DFT-r2SCAN predicts that ZrMoSi (No. 59) has a volume of 17 Å³/atom.
r²SCAN+rVV10 predicts that Cs2RbCd2Cl7 (No. 139) has a volume of 31 Å³/atom.
r²SCAN+rVV10 predicts that C6H14N2 (No. 14) has a volume of 7 Å³/atom. In experiments on it, the volume is 8.56 Å³/atom (170 K, diffraction).
DFT-r2SCAN predicts that SrCa3Rh (No. 221) has a volume of 36 Å³/atom.
DFT-r2SCAN predicts that ZnAlON (No. 29) has a volume of 12 Å³/atom.
r²SCAN+U+rVV10 predicts that CsAgCrCl6 (No. 5) has a volume of 31 Å³/atom.
DFT-r2SCAN predicts that ZnAl (No. 129) has a volume of 15 Å³/atom.
r²SCAN+U gives Ca2Mn(BO3)2 (No. 2) a volume of 11 Å³/atom.
DFT-r2SCAN gives Bi2O3(SeO4) (No. 1) a volume of 15 Å³/atom.
DFT-r2SCAN gives NaCa3RhO6 (No. 167) a volume of 12 Å³/atom.
r²SCAN+U predicts that K4NaNi3F12 (No. 229) has a volume of 13 Å³/atom.
DFT-r2SCAN predicts that Nb4NiBi2 (No. 140) has a volume of 20 Å³/atom.
DFT-r2SCAN gives La3Ge5 (No. 63) a volume of 24 Å³/atom.
r²SCAN+rVV10 predicts that C6H15Cl3N3P3 (No. 2) has a volume of 11 Å³/atom. When it is measured, the volume is 11.81 Å³/atom (180 K, diffraction).
r²SCAN+rVV10 gives C20H22Ag2F12O4S4 (No. 2) a volume of 11 Å³/atom.
r²SCAN+rVV10 gives La4N2Te3 (No. 15) a volume of 29 Å³/atom.
DFT-r2SCAN predicts that Zr3PdZn2 (P4mm) has a volume of 19 Å³/atom.
DFT-r2SCAN predicts that Ba3Au2Si4 (No. 12) has a volume of 27 Å³/atom.
DFT-r2SCAN gives CoIr (No. 10) a volume of 13 Å³/atom.
DFT-r2SCAN predicts that Cu6MnCm4S10 (No. 2) has a volume of 18 Å³/atom.
DFT-r2SCAN gives La3Co3In (No. 63) a volume of 23 Å³/atom.
r²SCAN+rVV10 predicts that FrEuMnSe3 (No. 63) has a volume of 32 Å³/atom.
DFT-r2SCAN gives Sr3Zn4Ge4 (No. 71) a volume of 21 Å³/atom.
DFT-r2SCAN predicts that TaNb3V8 (No. 156) has a volume of 15 Å³/atom.